Calculated properties

With r2SCAN+D3(BJ), we obtain for H3PSe4 [Cm] (remark: doubtful) a volume of 22.6 Å³ per atom.
Calculations on trigonal Ca2 Co1 O2 S2 Zn1 [P3m1] with PBEsol yield an energy of formation of -1.76 eV per atom.
Calculations on trigonal Hg6 S1 Te5 [P3m1] with PET-MAD-S 1.6 (machine-learned potential) yield an energy of formation of -0.19 eV per atom.
With optB88-vdW, we obtain for 1T-VSe2 [P-3m1] (at 0.5 GPa) a bulk modulus of 40 GPa. As measured, VSe2 (1T trigonal, P-3m1) has a bulk modulus of 46.5 GPa (300 K, high-pressure powder x-ray diffraction).